| crystal | symmetry | case | method | atomic volume [A^3/atom] | experiment |
|---|---|---|---|---|---|
| ThCr2Si2-type BaPd₂As₂ | No. 139 | nonmagnetic calculation | r²SCAN | 21.3 | - |
| ScRu₄B₄ | No. 142 | - | r²SCAN | 11.2 | - |
| ErFe2Si2 | I4/mmm | - | r²SCAN | 15.3 | - |
| NbReO₆ | No. 4 | - | r2SCAN+rVV10 | 12.9 | - |
| KYO2 | R-3m | - | r²SCAN | 16.0 | - |
| Rb2TiCl4F2 | C2/m | - | r2SCAN+rVV10 | 24.5 | - |
| Y₃AsO₆ | No. 2 | - | r2SCAN+rVV10 | 15.1 | - |
| Ba2InSbSe5 | Cmc21 | - | r2SCAN+rVV10 | 29.9 | volume = 29.56 Å³/atom (153 K, diffraction) |
| kappa-Co₃AlC | - | - | r²SCAN | 10.3 | - |
| RhZnGa | No. 43 | - | PBE | 14.3 | - |
| LiCaRu₄As₄ | No. 99 | - | r²SCAN | 17.4 | - |
| KHgBi | No. 194 | - | r2SCAN+rVV10 | 35.6 | - |
| NiZrS₂ | No. 156 | - | r²SCAN | 17.0 | - |
| ThNBr | No. 129 | - | r²SCAN | 22.5 | - |
| NiAs-type CoAs | - | - | r²SCAN | 13.4 | CoAs (Cmcm): volume = 13.43 Å³/atom (diffraction) |
| Na₆SrSnO₆ | No. 146 | - | r2SCAN+rVV10 | 13.7 | - |
| calcite-type InBO3 | R-3c | - | r²SCAN | 10.5 | volume = 10.36 Å³/atom (296 K, diffraction) |
| Li₃SrAlS₄ | No. 23 | - | r2SCAN+rVV10 | 19.2 | - |
| HfCu₄In | No. 216 | - | r²SCAN | 14.4 | - |
| Al₂CO | No. 26 | - | HSE06 | 11.0 | - |
| BaPd₃ | No. 221 | - | PBE | 20.5 | - |
| SbOCl | P4/nmm | - | r2SCAN+D4 | 17.8 | SbOCl (P21/c): volume = 22.66 Å³/atom (diffraction) |
| LaGe | No. 63 | nonmagnetic calculation | r2SCAN+rVV10 | 26.8 | - |
| Y₂ScO₃Br₃ | No. 12 | - | r²SCAN | 20.5 | - |
| TiPt₃ | No. 59 | - | r²SCAN | 15.1 | TiPt3 (P-3m1): volume = 14.61 Å³/atom (diffraction) |
| CaF2-type PtAl₂ | - | - | r²SCAN | 17.1 | volume = 17.20 Å³/atom (diffraction) |
| Zr₃Co₂RuSb₃ | No. 119 | - | r²SCAN | 19.4 | - |
| pyrite-type NiS₂ | No. 205 | - | PBE | 14.8 | volume = 15.33 Å³/atom (diffraction) |
| Tl₂Cu₂GeS₄ | No. 68 | - | HSE06+D3 | 20.8 | - |
| Tl₂TiO₃ | No. 36 | - | r²SCAN | 17.2 | - |
| Be₂AlCN | No. 194 | - | r²SCAN | 8.1 | - |
| GdAlSi | No. 187 | - | r²SCAN | 20.4 | - |